Calculated properties

| Formula | Symmetry | System | Theory | Volume per atom [Å^3/atom] | lab value |
|---|---|---|---|---|---|
| PdS2 | P-3m1 | at 3 GPa | DFT-PBEsol | 15.8 | PdS2 (Pbca) at ambient pressure: volume = 18.99 Å³/atom (diffraction) |